Calculated properties

## CMoNTi (P3m1), uniaxial strain ∥ [1-100]: +1%
GGA-PBE results
D(E) averaged from about 0.2 eV below to about 0.2 eV above EF: 0.372 states/eV per atom
strain energy Es: 1.393 meV per atom
longitudinal stress in uniaxial tension (+) or compression (−): 4.486 GPa

## C₆Si₅Sn (Cm)
GGA-PBE results
remark: doubtful: it includes the strain energy of another functional's geometry
ΔHf: 0.0 eV/atom

## LiBH8O7 (P-1)
MACE-MPA-0+D3(BJ) (machine-learned potential) results
mean atomic volume: 8 Å³ per atom

## CoFe₂Ni (P4/mmm)
DFT-LDA results
net magnetic moment μ: 1.9 μ_B/atom

## Ca₃Gd₂In₂Sb₆ (Pbam)
PBE+U results
ΔHf: -0.8 eV/atom

## Al₂BaO₆Sn (R3)
SCAN results
remark: doubtful: it includes the strain energy of another functional's geometry
ΔHf: -2.7 eV/atom

## anatase HfO₂
GGA-PBEsol results
mean atomic volume: 14 Å³ per atom
experiment: HfO2 (P21/c): volume 11.53 Å³/atom (diffraction)

## InAu7O4 (C2/m), +1% biaxial strain in the (100) plane
TPSS results
computed smallest valence-to-conduction band gap at the same k-point: 0.723 eV

## MgCdZnO3 (P3m1), -3% biaxial strain in the (0001) plane
GGA-PBEsol results
computed smallest valence-to-conduction band gap at the same k-point: 1.037 eV

## B2 FeRh
GGA-PBEsol results
crystallographic density Dx: 10.11 g/cm^3
average nearest-neighbour interatomic distance: 2.568 angstrom
unit-cell edge length a: 2.965 angstrom
mean Rh-site bond distance (CN = 8): 2.568 angstrom
experiment: a = 2.99 Å (B2)

## GaInSe₂Te (R3m)
DFT-LDA results
D(E) averaged from about 0.2 eV below to about 0.2 eV above EF: 0.295 states/eV per atom

## full-Heusler AlCo₂Fe, uniaxial strain ∥ [001]: +0.5%
GGA-PBE results
crystallographic density Dx: 7.148 g/cm^3
average nearest-neighbour interatomic distance: 2.474 angstrom
minimum distance from Co to its nearest neighbors: 2.474 angstrom
longest Co bond length in the first coordination shell: 2.474 angstrom
mean lateral strain ε_lat: -0.184 %

## NZr₂ (P4₂/mnm)
revPBE+SOC results
D(E) averaged from about 0.2 eV below to about 0.2 eV above EF: 0.508 states/eV per atom

## Li₂MgSb (P6₃/mmc)
PW91 results
computed electronic band gap: 0.0 eV

## 4H-SeZn
SevenNet-l3i5 (machine-learned potential) results
mean atomic volume: 24 Å³ per atom
experiment: SeZn (F-43m): volume 22.55 Å³/atom (diffraction)

## TaN (P63/mmc)
r²SCAN results
remark: without LO-TO splitting
ω_max(Γ): 681 cm-1

## rock-salt NSc, -1.5% biaxial strain parallel to (001)
HSE results
computed smallest valence-to-conduction band gap at the same k-point: 1.928 eV
experiment: unstrained NSc (rock-salt, Fm-3m): smallest direct gap 2.1 eV

## cubic perovskite F₃KMg, (110) biaxial strain, ε∥ = +1%, ε⊥ = 0
GGA-PBE results
strain energy Es: 0.821 meV per atom
mean biaxial stress (tension positive): 1.569 GPa

## CoNiSi₂ (Pmn2₁), -2% biaxial strain parallel to (100)
DFT-LDA results
D(E) averaged from about 0.2 eV below to about 0.2 eV above EF: 0.326 states/eV per atom

## In₈SSe₅Te₂, freestanding sheet
HSE06@PBE results
computed smallest valence-to-conduction band gap at the same k-point: 2.273 eV

## AlAsINa (Fmmm), +1% biaxial strain parallel to (010)
GGA-PBE results
strain energy Es: 0.711 meV per atom
mean biaxial stress (tension positive): 0.508 GPa

## C₈Si₇Sn (R3m), uniaxial strain ∥ [11-20]: +2%
HSEsol results
computed electronic band gap: 1.0 eV

## ReS₄Ta (P-6m2)
rev-vdW-DF2 results
ΔHf: -0.8 eV/atom

## O₄Pb₃Zn (P4mm), +1% strain along the [100] axis, no transverse cell relaxation
PBE+D3(BJ) results
computed electronic band gap: 1.6 eV

## S₃Sb₂, freestanding sheet, +0.8% uniaxial strain along the shortest lattice vector
HSE06@PBE results
ionization potential (IP): 6.2 eV

## Ga₃O₆Sc (R-3), ordered R-3 structure with 50% unlike-atom pairs
r²SCAN results
remark: doubtful
directionally averaged hole effective mass (harmonic mean): 2.031 m_e

## AlGaSb₂ (P3m1)
GGA-PBEsol results
Hill shear modulus: 29.33 GPa
Young's modulus (Voigt–Reuss–Hill average): 74.18 GPa
C11: 95.72 GPa
C12: 35.02 GPa
C13: 24.77 GPa

## GeN₄Si₂ (Pm)
r²SCAN results
computed electronic band gap: 4.1 eV

## Bi5AsSe3Te3 (P3m1)
r2SCAN+rVV10 results
C44: 25.02 GPa
Poisson's ratio (Voigt–Reuss–Hill average): 0.249

## mullite-type Al₄Bi₂O₉, +2.25% shear, axes [001] and [010]
HSE06@PBE results
computed smallest valence-to-conduction band gap at the same k-point: 3.985 eV

## CuInSn2 (P-6m2)
MACE-MPA-0 (machine-learned potential) results
Hill shear modulus: 11.83 GPa
Young's modulus (Voigt–Reuss–Hill average): 32.79 GPa
C11: 62.91 GPa
C12: 44.56 GPa
C13: 41.13 GPa
C33: 55.53 GPa

## Mo₄SeTe₇ (P3m1), uniaxial strain ∥ [1-100]: +1%
rev-vdW-DF2 results
mean atomic volume: 25 Å³ per atom